First-principles data

- InB2N2P in P3m1: PBE (remark: without LO-TO splitting) highest zone-center phonon 941 cm-1
- tausonite (TiSrO3), P = 16 GPa: rigid-ion Morse (force field) (remark: without LO-TO splitting) highest zone-center phonon 780 cm-1 [experiment: TiSrO3 (cubic perovskite, Pm-3m) at ambient pressure: highest zone-centre phonon 546 cm⁻¹ (earlier experimental reports)]
- ZnRu2Ni in P4/mmm: revPBE (remark: without LO-TO splitting) highest zone-center phonon 245 cm-1
- Mo2Hf in Fd-3m: MACE-MPA-0 (machine-learned potential) (remark: without LO-TO splitting) highest zone-center phonon 223 cm-1
- rock salt AlN, uniaxially strained by +1% along [111]: PBEsol (remark: without LO-TO splitting) highest zone-center phonon 455 cm-1 [experiment: AlN (F-43m): highest zone-centre phonon 646 cm⁻¹ (film, infrared spectroscopic ellipsometry)]
- C15 TaBe2, P = 9 GPa: PET-OMAD-S (machine-learned potential) (remark: without LO-TO splitting) highest zone-center phonon 658 cm-1
- Hg3Te2S in P-3m1: SevenNet-l3i5 (machine-learned potential) (remark: without LO-TO splitting) highest zone-center phonon 152 cm-1
- wurtzite InN in P63mc: PBE (remark: without LO-TO splitting) highest zone-center phonon 538 cm-1 [experiment: InN (F-43m): highest zone-centre phonon 457 cm⁻¹ (film, Raman scattering)]
- B2 YRh in Pm-3m: SevenNet-0 (machine-learned potential) (remark: without LO-TO splitting) highest zone-center phonon 113 cm-1
- Zr2CN in P4/mmm, uniaxially strained by +1.5% along [100]: PBEsol (remark: without LO-TO splitting) highest zone-center phonon 525 cm-1
- PtCo2Nb in P4/mmm: PBEsol (remark: without LO-TO splitting) highest zone-center phonon 246 cm-1
- BaCaTi2O6 in Imm2: SevenNet-l3i5+D3(BJ) (machine-learned potential) (remark: without LO-TO splitting) highest zone-center phonon 784 cm-1
- ScK3F2Cl4 in I4/mmm: PET-MAD-S 1.6 (machine-learned potential) (remark: without LO-TO splitting) highest zone-center phonon 487 cm-1
- Ga4AsSb3 in Amm2: SevenNet-l3i5 (machine-learned potential) (remark: without LO-TO splitting) highest zone-center phonon 196 cm-1
- CsCl-type MgAg: PET-OMat-S (machine-learned potential) (remark: without LO-TO splitting) highest zone-center phonon 194 cm-1
- BiSbSe3, sheet, +2.4% in-plane biaxial strain: PET-MAD-S 1.6+D3(BJ) (machine-learned potential) (remark: without LO-TO splitting) highest zone-center phonon 195 cm-1